Mo-Ir-Cu-Al compound MoIrCuAl6 (space group I4mm, no. 107) | DFT (LDA) | cell parameter a: 3.985 angstrom | unit-cell parameter c: 18.67 angstrom | crystallographic density D_x: 5.752 g cm⁻³ | mean nearest-neighbor separation: 2.495 angstrom | minimum nearest-neighbour distance: 2.453 angstrom
GeBi2S2Te2, P dopant on a S site (6-fold site) in a sheet, 1-in-8 replacement | DFT (PBEsol) | cell parameter a: 4.074 angstrom | out-of-plane distance between the outermost atoms: 10.45 angstrom | average distance from the impurity site to the 6 nearest atoms: 2.914 angstrom | per-atom area change ΔA/A_0: -0.799 %
face-centered cubic Pd | DFT (PBE) | cell parameter a: 3.944 angstrom [experiment: a = 3.89 Å (cubic)]
famatinite-type Cu3AsSe4, Zn dopant on a Cu site (site 2 of 2), Zn doping level: 8.33% | DFT (PBE) | cell parameter a: 5.663 angstrom | unit-cell parameter c: 11.23 angstrom | average distance from the impurity site to the 4 nearest atoms: 2.504 angstrom | relative change in mean atomic volume: 1.211 %
orthorhombic W2C | DFT (PBEsol) | cell parameter a: 4.709 angstrom | b-axis lattice constant: 6.048 angstrom | unit-cell parameter c: 5.183 angstrom | crystallographic density D_x: 17.09 g cm⁻³ | mean nearest-neighbor separation: 2.096 angstrom | minimum nearest-neighbour distance: 2.096 angstrom [experiment: a = 4.719, b = 6.017, c = 5.181 Å (single crystal, single-crystal X-ray diffraction, on the paper's own axes); W2C (phase not stated): density 17.15 g/cm³ (given as specific gravity)]
InGa2AlO6 (space group R3) | DFT (LDA) | cell parameter a: 5.027 angstrom | unit-cell parameter c: 13.46 angstrom
ordered GaP0.2As0.8 (space group I-4, no. 82), Sn dopant on a Ga site (next to 3 As and 1 P), 1-in-15 replacement | DFT (PBE) | cell parameter a: 9.090 angstrom | unit-cell parameter c: 5.755 angstrom | average distance from the impurity site to the 4 nearest atoms: 2.638 angstrom | relative change in mean atomic volume: 2.891 %
Li2TaNbO6 (space group R3), W substituting for Nb, 1 in 4 | DFT (PBEsol) | cell parameter a: 5.144 angstrom | unit-cell parameter c: 13.76 angstrom | average distance from the impurity site to the 6 nearest atoms: 1.944 angstrom | relative change in mean atomic volume: -0.047 %
iridium platinum silicide (IrPtSi2) (space group P21/m, no. 11) | DFT (PBE) | cell parameter a: 5.473 angstrom | b-axis lattice constant: 3.580 angstrom | unit-cell parameter c: 6.095 angstrom | crystallographic density D_x: 12.34 g cm⁻³ | mean nearest-neighbor separation: 2.423 angstrom | β (conventional cell): 90.65 deg
platinum zinc phosphide (Pt5ZnP) (space group P4/mmm, no. 123), S dopant on a P site, 1-in-4 replacement | DFT (PBE) | cell parameter a: 3.930 angstrom | unit-cell parameter c: 6.972 angstrom | average distance from the impurity site to the 8 nearest atoms: 2.471 angstrom | relative change in mean atomic volume: 0.304 %
AuCuSn2 (space group P-6m2) | DFT (PBE) | cell parameter a: 4.310 angstrom | unit-cell parameter c: 10.70 angstrom | crystallographic density D_x: 9.609 g cm⁻³ | mean nearest-neighbor separation: 2.683 angstrom | minimum nearest-neighbour distance: 2.471 angstrom
ordered W0.5Mo0.5Se0.5Te1.5 (space group P3m1, no. 156), I dopant on a Te site (site 1 of 3), 1-in-12 replacement | rev-vdW-DF2 | cell parameter a: 3.473 angstrom | unit-cell parameter c: 13.80 angstrom | average distance from the impurity site to the 3 nearest atoms: 2.763 angstrom | relative change in mean atomic volume: -0.250 %
γ-Mg2SiO4, Al dopant on a Si site, 1-in-4 replacement | DFT (PBEsol) | cell parameter a: 8.130 angstrom | average distance from the impurity site to the 4 nearest atoms: 1.793 angstrom | relative change in mean atomic volume: 1.984 %
alpha-SnO, Sb dopant on a Sn site, 1-in-16 replacement | PBE+D3(BJ) | cell parameter a: 3.827 angstrom | unit-cell parameter c: 4.673 angstrom | average distance from the impurity site to the 4 nearest atoms: 2.123 angstrom | relative change in mean atomic volume: -1.955 %
strontium tungsten oxide (SrWO4) (space group I41/amd, no. 141) | DFT (PBE) | cell parameter a: 7.771 angstrom | unit-cell parameter c: 6.926 angstrom
hafnium zirconium nitride (HfZr5N6) (space group P-6m2, no. 187), C dopant on a N site (site 1 of 3), C doping level: 16.7% | DFT (r2SCAN) | cell parameter a: 3.193 angstrom | unit-cell parameter c: 16.51 angstrom | average distance from the impurity site to the 6 nearest atoms: 2.288 angstrom | relative change in mean atomic volume: 1.436 %
RuIr (space group P-6m2) | DFT (LDA) | cell parameter a: 2.697 angstrom | unit-cell parameter c: 4.277 angstrom
potassium manganese phosphide (KMnP) (space group P4/nmm, no. 129), ε_biaxial = -1.5%, strain plane (001) | DFT (PBE) (remark: not the ground state) | cell parameter a: 3.737 angstrom | unit-cell parameter c: 10.78 angstrom [experiment: unstrained KMnP (P4/nmm): a = 4.235 Å (powder, 12 K, neutron diffraction)]
Bi3SbSe3Te3 (space group Pm, no. 6) | PBE+D3(BJ) | cell parameter a: 7.341 angstrom | b-axis lattice constant: 4.236 angstrom | unit-cell parameter c: 10.08 angstrom | crystallographic density D_x: 7.477 g cm⁻³ | mean nearest-neighbor separation: 2.940 angstrom | β (conventional cell): 104.1 deg
HgTe (space group F-43m), Sb substituting for Te, 1 in 16 | DFT (PBEsol) | cell parameter a: 6.508 angstrom | average distance from the impurity site to the 4 nearest atoms: 2.719 angstrom | relative change in mean atomic volume: -0.472 %
ordered Hf2In0.5Al0.5C (space group P-6m2, no. 187), Zn dopant on an In site, 1-in-4 replacement | DFT (PBE) | cell parameter a: 3.290 angstrom | unit-cell parameter c: 14.61 angstrom | average distance from the impurity site to the 12 nearest atoms: 3.201 angstrom | relative change in mean atomic volume: -0.745 %
platinum palladium silicide (PtPdSi2) (space group Pmn21, no. 31), Zn dopant on a Pt site, Zn doping level: 25% | DFT (PBEsol) | cell parameter a: 3.560 angstrom | b-axis lattice constant: 5.520 angstrom | unit-cell parameter c: 6.007 angstrom | average distance from the impurity site to the 10 nearest atoms: 2.643 angstrom | relative change in mean atomic volume: 0.243 %
MgCdZnO3 (space group P-3m1), Ga substituting for Cd, 25% Ga | DFT (PBE) | cell parameter a: 3.087 angstrom | unit-cell parameter c: 16.40 angstrom | average distance from the impurity site to the 6 nearest atoms: 2.091 angstrom | relative change in mean atomic volume: 1.464 %
Sn3S5Se (space group P3m1), P substituting for S (site 1 of 5), 1 in 20 | PBE+D3(BJ) | cell parameter a: 3.683 angstrom | unit-cell parameter c: 17.74 angstrom | average distance from the impurity site to the 3 nearest atoms: 2.586 angstrom | relative change in mean atomic volume: -0.033 %